{"formula": "In3Al2P3Sb2", "sg": "Imm2", "case": "+1% uniaxial strain along [100], other dimensions held", "xc": "GW (G0W0 from HSE06)", "computed minimum vertical band gap [eV]": 1.249}
{"formula": "C10H10Au2Cl2N2Se2", "sg": "P-1, #2", "xc": "r2SCAN+rVV10", "computed minimum vertical band gap [eV]": 1.928}
{"formula": "Ga2STe2", "sg": "Imm2", "case": "+1.5% biaxial strain in the (100) plane, other dimensions held", "xc": "DSH", "computed minimum vertical band gap [eV]": 2.679}
{"formula": "CaCu2S2", "sg": "P-3m1, #164", "xc": "HSE06 hybrid DFT", "computed minimum vertical band gap [eV]": 2.377, "direction-averaged hole mass mh (harmonic mean) [m₀]": 0.461}
{"formula": "Bi2Te2ICl", "sg": "P3m1, #156", "xc": "DD-RSH-CAM", "computed minimum vertical band gap [eV]": 1.565}
{"formula": "alpha-Si3N4", "case": "+5.4% shear strain between [0001] and [11-20]", "xc": "HSE06 hybrid DFT", "computed minimum vertical band gap [eV]": 6.072, "ΔE vs. the undeformed cell [meV per atom]": 13.03, "tangential stress [GPa]": 7.446, "expt.": "unstrained Si3N4 (P31c): optical gap 5.6 eV (powder, diffuse reflectance edge)"}
{"formula": "ordered Hf0.5Zr0.5O2", "sg": "Pm, #6", "xc": "DFT-LDA", "computed minimum vertical band gap [eV]": 3.728}
{"formula": "Ca2Si3O8", "sg": "C2/m", "xc": "HSE06 hybrid DFT", "computed minimum vertical band gap [eV]": 6.641}
{"formula": "ZrSn2Se6", "sg": "P-31c, #163", "xc": "HSEsol", "computed minimum vertical band gap [eV]": 0.991}
{"formula": "HgTa2O6", "sg": "P42/mnm, #136", "case": "-3% biaxial strain in the (001) plane", "xc": "HSE06 hybrid DFT", "computed minimum vertical band gap [eV]": 3.887, "ΔE vs. the undeformed cell [meV per atom]": 20.18, "avg. in-plane stress (+ = tension) [GPa]": -8.223}
{"formula": "Ba3PbO4", "sg": "Amm2, #38", "xc": "HSE06 hybrid DFT", "computed minimum vertical band gap [eV]": 3.281, "median optical transition energy [eV]": 8.403}
{"formula": "InAl3BN5", "sg": "Cm, #8", "xc": "SCAN", "computed minimum vertical band gap [eV]": 2.683}
{"formula": "Zn2Mg3S4Se", "sg": "R3m, #160", "xc": "HSE06 hybrid DFT", "computed minimum vertical band gap [eV]": 3.187}
{"formula": "CdZn3Se3Te", "sg": "R3m, #160", "xc": "r2SCAN meta-GGA", "computed minimum vertical band gap [eV]": 1.031}
{"formula": "Sc2VPO8", "sg": "I-4m2, #119", "case": "at 6 GPa", "xc": "r2SCAN meta-GGA", "computed minimum vertical band gap [eV]": 3.229, "expt.": "ScV0.5P0.5O4 (alloy, I41/amd) at ambient pressure: band gap 3.46 eV (295 K, diffuse reflectance)"}
{"formula": "ZrSnTe4", "sg": "Cmc21, #36", "case": "at 1.5 GPa", "xc": "HSE06 hybrid DFT", "computed minimum vertical band gap [eV]": 0.544}
{"formula": "C8H26Ga2N4", "sg": "P-1, #2", "xc": "HISS", "computed minimum vertical band gap [eV]": 5.564}
{"formula": "In2HfSiO7", "sg": "Cm", "case": "+1.6% uniaxial strain along [001], other dimensions held", "xc": "evGW@r2SCAN", "computed minimum vertical band gap [eV]": 5.442}
{"formula": "Pd2PtCd2O8", "sg": "C2/m, #12", "case": "on the lattice of Pd2PtZn2O8", "xc": "r2SCAN meta-GGA", "computed minimum vertical band gap [eV]": 1.645}
{"formula": "BaSrRhH5", "sg": "Imm2, #44", "case": "+2.4% uniaxial strain along [100], other dimensions held", "xc": "MS2", "computed minimum vertical band gap [eV]": 0.811}
{"formula": "Ag3AsO3", "sg": "R3c, #161", "case": "+1.5% biaxial strain in the (0001) plane, other dimensions held", "xc": "HSE06 hybrid DFT", "computed minimum vertical band gap [eV]": 3.196}
{"formula": "Ag3AuO6", "sg": "P1, #1", "xc": "HSE06 hybrid DFT", "computed minimum vertical band gap [eV]": 1.865}
{"formula": "C16H4Cl4N4", "sg": "P-1, #2", "case": "+0.5% biaxial strain in the (010) plane", "xc": "HSE06+D3(BJ)", "computed minimum vertical band gap [eV]": 2.286}
{"formula": "K6H4ClF", "sg": "C2/m", "xc": "r2SCAN meta-GGA", "computed minimum vertical band gap [eV]": 4.115}